First-principles data

crystal & space group & system & method & remark & result & experimental value \\
\hline
WNbS$_{2}$Te$_{2}$ & - & isolated sheet, isotropic in-plane strain of -0.5% & rVV10 & doubtful & E$_{vac}$ − E$_{F}$ 4.87 eV & - \\
rhombohedral ZnSiN$_{2}$ & R$\bar{3}$m & - & HSE06@PBE & - & calculated band gap 3.61 eV & - \\
monoclinic Ni$_{7}$Hg$_{3}$Ba$_{2}$O$_{14}$ & C2/m & - & r²SCAN & - & total magnetic moment per atom 0.14 μ_B/atom & - \\
orthorhombic HgSrPBr & Pmm2 & uniaxial strain ε = +1% along [010] & PBE+D3(BJ) & doubtful & average high-frequency dielectric constant 7.713; orientationally averaged refractive index in the long-wavelength limit 2.777 & - \\
rhombohedral SnCu$_{2}$GeO$_{6}$ & R3 & - & HSE & - & highest spin magnetic moment among all atomic sites 0.750 Bohr magnetons & - \\
orthorhombic Sn$_{2}$TiGeO$_{8}$ & Cmm2 & - & LDA+U & - & atomic volume 11.0 Å³ per atom & - \\
trigonal PtMoCSn & P3m1 & under 12 GPa pressure & GGA-PBE & - & density of states within about 0.2 eV of the Fermi energy 0.652 states/eV per atom & - \\
tetragonal LiOH & P4/nmm & - & r2SCAN+D3(BJ) & without LO-TO splitting & maximum zone-center phonon frequency (no LO-TO splitting) 3856 cm-1 & highest zone-centre phonon 3678 cm⁻¹ (powder, infrared absorption) \\
monoclinic NiTiHf$_{2}$Si$_{4}$ & Pm & - & LAK & - & density of states within about 0.2 eV of the Fermi energy 0.463 states/eV per atom & - \\
tetragonal MoHfO$_{4}$ & P4/mmm & - & GGA-PBEsol & not the ground state & formation energy -2.67 eV atom⁻¹ & - \\
Tl3ZnCl5 & I4/mcm & - & HSE06@PBE & - & calculated E$_{g}$ (direct) 3.959 eV & - \\
monoclinic Ni$_{4}$Pt$_{3}$ & C2/m & AFM, alternating (010) planes & GGA-PBEsol & doubtful: it includes the strain energy of another functional's geometry & energy with respect to the ferromagnetically initialized state 41.16 meV per Ni atom & - \\
LiBeP & P4/nmm & - & r²SCAN & - & atomic volume 13.0 Å³ per atom & volume 13.15 Å³/atom (diffraction) \\
CuSbPCl & P3m1 & -2.25% biaxial strain in the (0001) plane & DFT-LDA & - & energy difference ΔE with respect to the unstrained lattice 6.594 meV per atom; average in-plane normal stress (+ tensile, − compressive) -2.338 GPa & - \\
Zr6GaSn & P-6m2 & -3% biaxial strain in the (0001) plane, other dimensions held & GGA-PBE & - & mean nearest-neighbour distance 2.987 Å; minimum distance from Ga to its nearest neighbors 3.019 Å; d$_{max}$ from Ga to its first coordination shell 3.084 Å & - \\
monoclinic VHfO$_{4}$ & P2$_{1}$ & biaxially strained by +3% in the (010) plane & GGA-PBEsol & - & total magnetic moment per atom 0.17 μ_B/atom & - \\
trigonal V$_{2}$SSe$_{2}$ & P$\bar{3}$m1 & - & PBE+D3(BJ) & - & density of states within about 0.2 eV of the Fermi energy 0.662 states/eV per atom; electron spin polarization in an energy window around E$_{F}$ 97.14 %; highest spin magnetic moment among all atomic sites 1.897 Bohr magnetons & - \\
PbSb2O6-type CaSb$_{2}$O$_{6}$ & - & uniaxial [1$\bar{1}$00] strain of +2.25%, laterally clamped & GGA-PBEsol & - & mean nearest-neighbour distance 2.054 Å; minimum distance from Ca to its nearest neighbors 2.403 Å; d$_{max}$ from Ca to its first coordination shell 2.431 Å & - \\
GeS & Ibam & - & HSE03 & doubtful: the step to a band edge, which was taken from another method's bands, may not hold here & calculated band gap 0.00 eV & GeS (orthorhombic): band gap 1.6 eV (indirect) \\
monoclinic GeSiO$_{4}$ & P2$_{1}$/c & uniaxial strain ε = -1% along [100] & rigid-ion Morse (force field) & - & energy difference ΔE with respect to the unstrained lattice 1.017 meV per atom; tension-positive uniaxial stress -3.799 GPa & - \\
trigonal Zn$_{3}$CdS$_{4}$ & P3m1 & uniaxial strain ε = -1.2% along [1$\bar{1}$00] & r²SCAN & - & electron band mass 0.19 m_0 & - \\
monoclinic In$_{6}$PAs$_{2}$Sb$_{3}$ & Pm & - & SCAN & doubtful: it includes the strain energy of another functional's geometry & formation energy -0.22 eV atom⁻¹ & - \\
Pb3Al & P-6m2 & on the lattice of In3Al & GGA-PBE & - & density of states within about 0.2 eV of the Fermi energy 0.519 states/eV per atom; average Fermi velocity 10.30 10⁵ m/s & - \\
trigonal AlGaAs$_{2}$ & P3m1 & - & PW91 & - & calculated E$_{g}$ (direct) 0.574 eV & - \\